Simulation summary

compound  symmetry  functional  volume [Å³ per atom]  experiment
Cu<sub>2</sub>NiTiO<sub>4</sub> (copper nickel titanium oxide)  P2/c, monoclinic  r2SCAN+U  11.2  -
Cu<sub>2</sub>AuBeZn intermetallic  I4mm, tetragonal  r²SCAN  12.4  -
SrZr3C2N2  R-3m  r²SCAN  13.8  -
Lu<sub>4</sub>Al<sub>2</sub>O<sub>9</sub> (lutetium aluminum oxide)  P2<sub>1</sub>/c, monoclinic  r²SCAN  12.9  -
V<sub>48</sub>Ga<sub>15</sub>BC<sub>15</sub>N  P1, triclinic  r²SCAN  11.8  -
Sn<sub>3</sub>Te (tin telluride)  P4/mmm, tetragonal  r2SCAN+rVV10  29.5  -
Hf<sub>5</sub>As<sub>4</sub> (hafnium arsenide)  I4/m, tetragonal  r²SCAN  20.6  -
Ba<sub>4</sub>Cu<sub>7</sub>Sc<sub>2</sub>AlO<sub>6</sub>  Imm2, orthorhombic  r²SCAN  16.8  -
B2CS  I-42d  HSE  8.7  -
LiZnAsS<sub>4</sub>  I-4, tetragonal  r2SCANh  22.3  -
CoIrPd<sub>8</sub> intermetallic  Cmmm, orthorhombic  r²SCAN  14.5  -
CeNi<sub>5</sub> intermetallic  P6/mmm, hexagonal  r²SCAN  13.4  volume = 13.72 Å³/atom (diffraction)
CuS (copper sulfide)  Pbca, orthorhombic  r2SCAN+rVV10  15.1  CuS (P63/mmc): volume = 16.82 Å³/atom (55 K, diffraction)
Cr<sub>3</sub>SiTe<sub>3</sub>  P6<sub>3</sub>/m, hexagonal  r²SCAN  24.4  -
Sr<sub>23</sub>HgSi<sub>8</sub>O<sub>40</sub>  P2, monoclinic  r²SCAN  14.5  -
Zr<sub>5</sub>Ni<sub>2</sub> intermetallic  P6<sub>3</sub>/mmc, hexagonal  r²SCAN  19.4  -
Ca3WO6  P21/c  HSE  12.9  volume = 12.91 Å³/atom (diffraction)
K8Tl3Ta2O6F9  I4/mmm  r²SCAN  18.1  -
La<sub>27</sub>As<sub>22</sub>Te<sub>7</sub>  C2/m, monoclinic  r2SCAN+rVV10  31.4  -
La<sub>2</sub>AsN  R-3m, rhombohedral  r2SCAN+rVV10  23.4  -
MgGeSeCl<sub>2</sub>  P3m1, trigonal  r²SCAN  26.1  -
Ca<sub>7</sub>Cd<sub>4</sub>As<sub>4</sub>Te<sub>5</sub>  R-3m, rhombohedral  r2SCAN+rVV10  27.8  -
Pr<sub>3</sub>RhTe<sub>4</sub> (praseodymium rhodium telluride)  I-42d, tetragonal  r2SCAN+rVV10  28.6  -
V<sub>2</sub>OsB<sub>2</sub> (vanadium osmium boride)  Pmmn, orthorhombic  r²SCAN  10.0  -